We ran HSE03 on the (100) surface of SrCu2SiS4 in I-42m (15.3 Å film) and found that its calculated lowest direct bandgap is 2.318 eV. In the lab, bulk SrCu2SiS4 (P31) shows a smallest direct gap of 3.4 eV (powder, diffuse reflectance).

When Al3As5Ga2(010) surface in Cm, no. 8 (4.0 Å film) is calculated with HSE06, the calculated lowest direct bandgap is 2.642 eV.

When the (001) surface of Sr3Si2As4 in C2/c (6.2 Å film) is calculated with mBEEF, the calculated lowest direct bandgap is 1.651 eV.

When the (100) surface of Ga2BN2P in Imm2 (8.0 Å film) is calculated with HISS, the calculated lowest direct bandgap is 2.982 eV.

When chalcopyrite CdSb2Sn(110) surface (4.6 Å film) is calculated with HSE06, the calculated lowest direct bandgap is 1.260 eV.

When a freestanding sheet of Se2Te in C2, no. 5 (5 layers) is calculated with SCAN+rVV10, the calculated lowest direct bandgap is 1.131 eV.

We ran PBE0@PBE on HgK4P2(11-20) surface in R-3m, no. 166 (11.2 Å film) and found that its calculated lowest direct bandgap is 1.857 eV.

We ran HSE06 on the (010) surface of Sc2S3 in Fddd (5.1 Å film) and found that its calculated lowest direct bandgap is 2.740 eV. Experimentally, bulk Sc2S3 (Fddd) has a band gap of 2.8 eV.